At the SevenNet-0 (machine-learned potential) level, rhombohedral calcium palladium germanide (Ca2Pd3Ge) (R-3m) shows a volume of 19.1 Å³/atom.

According to DFT (PBE), tetragonal GeIn2S2Te2 (I-4m2) has a volume of 26.4 Å³/atom.

At the rSCAN level, tetragonal ordered HgSe0.5S0.5 (P-4m2) ((100) in-plane biaxial strain of -1.2%) shows a volume of 27.6 Å³/atom.

According to DFT (PBE), orthorhombic YMn6Ga6 intermetallic (Immm) has a volume of 14.8 Å³/atom.

According to PET-OMat-S+D3(BJ) (machine-learned potential), CuAu-ordered GaP0.5As0.5 (-0.5% [001] uniaxial strain) has a volume of 21.5 Å³/atom.

In the lab, MoP (P-6m2) shows a volume of 14.35 Å³/atom (diffraction). According to DFT (PBE), hexagonal molybdenum phosphide (MoP) (P-6m2) has a volume of 14.5 Å³/atom.

At the DFT (PBEsol) level, orthorhombic hafnium molybdenum niobium nitride (HfMoNbN3) (Imm2) (external pressure of 16 GPa) shows a volume of 10.2 Å³/atom.

At the DFT (PBE) level, rhombohedral ScCoNi2 intermetallic (R-3m) shows a volume of 12.8 Å³/atom.

According to DFT (PBE), KCu2AuO2 (Imm2) has a volume of 19.7 Å³/atom.

According to PET-OMat-S (machine-learned potential), FeCo3 (Pm-3m) has a volume of 11.1 Å³/atom.

According to DFT (PBE), cubic lanthanum cobalt titanium oxide (La2CoTiO6) (Fm-3m) (remark: not the ground state) has a volume of 12.2 Å³/atom.

At the PET-MAD-S 1.6 (machine-learned potential) level, Li5Sb (R32) (+0.8% biaxial strain in the (0001) plane) shows a volume of 18.5 Å³/atom.

At the PBE+D3(BJ) level, PbSnO2S (I4mm) shows a volume of 17.4 Å³/atom.

At the DFT-LDA level, AlGa3N4 (Pmm2) shows a volume of 12.4 Å³/atom.

At the DFT (PBE) level, trigonal ruthenium platinum nickel silicide (RuPtNiSi6) (P3m1) shows a volume of 15.0 Å³/atom.

According to PET-OMat-S (machine-learned potential), rhombohedral Ge3Si5C5Sn3 (R3m) has a volume of 16.6 Å³/atom.

At the DFT (PBE) level, monoclinic IrPt3GeSi3 (Pm) shows a volume of 15.5 Å³/atom.

At the PET-OMAD-S (machine-learned potential) level, SnGe9 (Imm2) (at 2 GPa) shows a volume of 23.1 Å³/atom.

According to PET-OMat-S (machine-learned potential), tetragonal Zr2GeSiO8 (I-4) (-0.8% [100] uniaxial strain) has a volume of 10.4 Å³/atom.

According to SevenNet-0 (machine-learned potential), monoclinic Ir2PtNiAl4 intermetallic (Pm) has a volume of 13.8 Å³/atom.

At the PET-OMAD-S+D3(BJ) (machine-learned potential) level, CuPt-ordered In0.5Ga0.5Sb shows a volume of 30.4 Å³/atom.

According to DFT-LDA, stannite-type Cu2HgSiTe4 has a volume of 27.3 Å³/atom.

According to DFT (PBE), trigonal thallium lithium iron fluoride (Tl2LiFeF6) (P-3m1) has a volume of 16.4 Å³/atom.

Experiment gives Na2Se (Fm-3m) a volume of 26.31 Å³/atom (diffraction). According to SevenNet-l3i5 (machine-learned potential), antifluorite Na2Se (Fm-3m) has a volume of 26.7 Å³/atom.

According to DFT (PBEsol), cubic thorium boride (ThB12) (Fm-3m) ((111) in-plane biaxial strain of -1.2%) has a volume of 8.1 Å³/atom.

Measurements on unstrained BN (F-43m) find a volume of 5.91 Å³/atom (diffraction). At the non-SCC DFTB (tight binding) level, w-BN (P6_3mc) ((10-10) in-plane biaxial strain of -2%) shows a volume of 6.1 Å³/atom.

According to r2SCAN+rVV10, trigonal ordered Si0.5Sn0.5 (P-3m1) has a volume of 26.7 Å³/atom.

At the MACE-MPA-0 (machine-learned potential) level, rhombohedral magnesium cadmium oxide (Mg6CdO7) (R-3m) shows a volume of 10.2 Å³/atom.

According to DFT (PBE), K2Na2OBr2 (I4/mmm) has a volume of 29.6 Å³/atom.

At the DFT (PBEsol) level, orthorhombic hafnium tantalum germanide (HfTa2Ge6) (C222) ((100) in-plane biaxial strain of -2%) shows a volume of 15.7 Å³/atom.

At the DFT-LDA level, trigonal SrAs2O6 (P-31m) shows a volume of 12.2 Å³/atom.

At the DFT (PBEsol) level, monoclinic ordered Ga0.5Al0.5Sb (Pm) (-0.8% [010] uniaxial strain) shows a volume of 28.8 Å³/atom.